Simulation summary

compound	space group	case	expt.	functional	remark	result
hexagonal HfO$_3$Sr	No. 194	-	-	r2SCAN	-	hole conductivity effective mass (directional harmonic mean) 1.610 m0
monoclinic Fe$_3$Ni$_3$Pt$_4$Ru$_2$	No. 10	-	-	r2SCAN	not the ground state	net magnetization 1.33 μ_B/atom
orthorhombic Br$_3$Na$_2$Tl	No. 71	-	-	RS-DDH	-	calculated band gap E$_g$ 4.75 eV
monoclinic AgHgInTe$_3$	No. 8	-	-	LMBJ	doubtful	hole conductivity effective mass (directional harmonic mean) 0.162 m0
Sn4Se5S3	Pm	-	-	rVV10	-	frequency of the lowest Γ-point optical mode (negative values denote imaginary frequencies) 23.95 cm^-1
Cu5AgSe	P4/mmm	-	-	r2SCAN	-	volume 14.2 Å^3/atom
rhombohedral AlLaS$_3$	No. 167	+1.5% axial strain in the [1-100] direction	-	PBEsol	-	volume 20.0 Å^3/atom
tetragonal B$_2$CPt$_2$Y	No. 139	+1% axial strain in the [001] direction	-	mBEEF	-	electronic DOS in a window of about ±0.2 eV centered on the Fermi energy 0.334 states/eV per atom
rhombohedral InMn$_2$O$_6$Ta	No. 146	-	-	HISS	doubtful: differences from other cells or methods may come from unequal k-meshes, smearings or other settings	maximum local spin moment 4.426 μ_B
cubic Au$_3$S$_4$Zr	No. 215	-	-	PBEsol	-	frequency of the lowest Γ-point optical mode (negative values denote imaginary frequencies) 17.15 cm^-1
C40 CrSi$_2$	No. 180	-0.5% axial strain in the [0001] direction	-	SevenNet-l3i5 (machine-learned potential)	-	total energy per atom referenced to zero strain 0.211 meV atom⁻¹; uniaxial normal stress (compression negative) -1.153 GPa
tetragonal Co$_2$GaMn	No. 123	P4/mmm site ordering, fraction of unlike pairs = 33%	Co2GaMn (L21 full Heusler (Cu2MnAl type), Fm-3m): saturation moment per atom 1.012 μB (magnetometry)	PBEsol	-	net magnetization 1.06 μ_B/atom
monoclinic Ag$_8$In$_2$Sb	No. 12	-	-	PBEsol	-	electronic DOS in a window of about ±0.4 eV centered on the Fermi energy 0.268 states/eV per atom
tetragonal CrCu$_3$La$_2$P$_4$	No. 115	-	-	PBEsol	-	electronic DOS in a window of about ±0.2 eV centered on the Fermi energy 0.475 states/eV per atom; spin polarization P close to the Fermi level -5.58 %; maximum local spin moment 3.076 μ_B; spin-orbit-induced magnetic anisotropy energy (positive for an easy axis) -0.026 meV atom⁻¹; uniaxial magnetocrystalline anisotropy constant K$_u$ (positive for easy axis) -0.255 MJ/m³; orbital moment m$_{orb}$ of the most strongly magnetic element -0.012 μ_B
CdSbO2F	P21/m	-	-	LDA	doubtful: it includes the strain energy of another functional's geometry	formation energy -1.72 eV atom⁻¹
CoNi3Si2	P-6m2	-	-	HSE06	-	electronic DOS in a window of about ±0.2 eV centered on the Fermi energy 0.374 states/eV per atom
cubic Nb$_3$Se	No. 223	-	-	HSE06	-	electronic DOS in a window of about ±0.2 eV centered on the Fermi energy 0.484 states/eV per atom
tetragonal AlKTe$_2$	No. 140	-	-	HSE06	-	formation energy -0.92 eV atom⁻¹
IrPt3Cu2Al3	Pmm2	-	-	r2SCAN	-	electronic DOS in a window of about ±0.2 eV centered on the Fermi energy 0.416 states/eV per atom
monoclinic CN$_5$Zr$_6$	No. 12	-1% axial strain in the [010] direction	-	vdW-DF2	-	electronic DOS in a window of about ±0.4 eV centered on the Fermi energy 0.316 states/eV per atom; total energy per atom referenced to zero strain 1.365 meV atom⁻¹; uniaxial normal stress (compression negative) -3.355 GPa
orthorhombic BGaN$_2$	No. 39	pressure: 1 GPa	-	r2SCAN+rVV10	-	calculated direct band gap 3.781 eV
orthorhombic AgAu$_3$Bi$_2$In$_2$	No. 69	-	-	HSE06	doubtful: it includes the strain energy of another functional's geometry	relative energy vs. Pmmm ordering -17.69 meV atom⁻¹
rhombohedral C$_5$N$_4$	No. 161	+2% equibiaxial strain in (11-20)	-	rev-vdW-DF2	-	calculated direct band gap 5.741 eV
orthorhombic Fe$_6$Ge$_6$Mn	No. 71	-	-	MACE-MPA-0 (machine-learned potential)	-	shear modulus (VRH average) 69.57 GPa; Young's modulus (Voigt–Reuss–Hill average) 176.2 GPa; polycrystalline Poisson's ratio ν (Hill average) 0.266; aggregate compressional wave velocity V$_P$ 5.300 km s⁻¹; v$_t$ (polycrystal) 2.990 km s⁻¹; Debye characteristic temperature from elastic data 415.3 K
Ti6InSn	Pmm2	-	-	PBEsol	-	formation energy -0.26 eV atom⁻¹
rhombohedral Mg$_7$Se$_5$Te$_2$	No. 160	-1% axial strain in the [11-20] direction	-	r2SCAN	-	CBM effective mass 0.22 m0
trigonal MoRe$_2$Se$_2$Te$_4$	No. 156	-	-	rVV10	-	volume 25.7 Å^3/atom
monoclinic AlGaInSb$_3$	No. 8	-	-	PBEsol	-	volume 30.6 Å^3/atom
monoclinic AsCd$_2$Cu$_3$O$_6$	No. 12	-	-	HSE06	-	calculated band gap E$_g$ 1.47 eV
SnGe4Si7	P3m1	-	-	r2SCAN	-	volume 22.0 Å^3/atom
trigonal GeO$_6$PbS	No. 149	-	-	r2SCAN	-	Debye characteristic temperature from elastic data 465.1 K
monoclinic C$_4$Nb$_2$WZr	No. 12	-	-	r2SCAN+D3(BJ)+SOC	-	volume 11.3 Å^3/atom